Calculated properties

The (001) surface of stishovite (SiO2) in P42/mnm (8.1 Å film) was studied in HSE06@PBE, where its ionisation energy equals 8.27 eV. When SiO2 (amorphous) is measured, the ionisation energy is 9.4 eV.
Within r2SCAN meta-GGA, Al5Mo in P6322, No. 182 is found to have a mean atomic volume of 15.1 Å³/atom. Experimentally, it has a volume of 15.43 Å³/atom (diffraction).
Within rev-vdW-DF2, a neutral Mo vacancy (V(Mo)) in MoTiTe4 in P-6m2, No. 187 (24-atom cell, from the pure elements) is found to have a formation enthalpy of 2.95 eV.
Within PET-OMat-S (machine-learned potential), Hg3CdSe4 in P-43m, No. 215 is found to have an isotropic shear modulus μ (Hill approximation) of 14.62 GPa, a Hill-averaged Young's modulus of 39.24 GPa, an enthalpy of mixing ΔH_mix from the F-43m end members HgSe and CdSe of 4.124 meV per atom, a Voigt-Reuss-Hill Poisson ratio ν_VRH of 0.342, a longitudinal sound speed in the polycrystalline material of 2.952 km s⁻¹ and a transverse elastic wave velocity in the polycrystal of 1.447 km s⁻¹.
Within PBE+D3(BJ), ZrCl4 in P2/c is found to have an average distance from Zr to its 6 nearest neighbors of 2.497 angstrom.
Within HSE06@PBE, a (0001) slab of β-Ge3N4 (4.7 Å film) is found to have a calculated smallest direct gap of 1.372 eV.
Bi5Si3 in Pm-3m, No. 221 was studied in r2SCAN meta-GGA (remark: doubtful), where its mean density of states in a window of roughly ±0.4 eV centred on E_F equals 0.466 states/eV per atom.
A two-dimensional structure of MoWTe4 in Pmn21, No. 31 (3 layers) was studied in PBE+D3(BJ), where its work function φ equals 4.37 eV.
Within DFT-LDA, TiZr3O8 in P-43m, No. 215 is found to have a mean atomic volume of 10.4 Å³/atom.
Ga2La in P6/mmm, No. 191 was studied in DFT (PBE), where its mean density of states in a window of roughly ±0.2 eV centred on E_F equals 0.546 states/eV per atom and its ⟨v_F⟩ equals 4.561 10⁵ m/s.
A two-dimensional structure of 2H-NbS2 (3 layers) was studied in PBE+D3(BJ), where its cleaving energy equals 0.55 J/m2.
Within DFT (PBE), wolframite-type TaScO4 is found to have a lattice parameter a of 4.833 angstrom, a lattice constant b of 5.749 angstrom, a cell parameter along the c axis of 5.151 angstrom, a ρ_calc of 6.730 g cm⁻³, a ⟨d_NN⟩ of 1.969 angstrom and a ∠(a, c) of the conventional cell of 91.37 degrees.
Within rVV10, a two-dimensional structure of CdSnSSe in R3m, No. 160 (1 layer) is found to have a cleaving energy of 0.37 J/m2.
Within DFT (PBE), a (010) slab of TiHfSi4 in Amm2, No. 38 (7.2 Å film) is found to have a surface energy of 1.92 J/m2.
Within HSEsol, cubic perovskite TiSrO3 is found to have a calculated widest gap in the density of states around E_F of 3.262 eV and a calculated E_LUMO − E_HOMO of 3.262 eV. Experimentally, it has a band gap of 3.25 eV (perovskite, ellipsometry).
A neutral Ti-on-Si antisite (Ti(Si)) (site 1 of 2) in TiSiC2 in P3m1, No. 156 (32-atom cell, from the pure elements) was studied in SevenNet-0 (machine-learned potential), where its formation enthalpy equals 0.35 eV.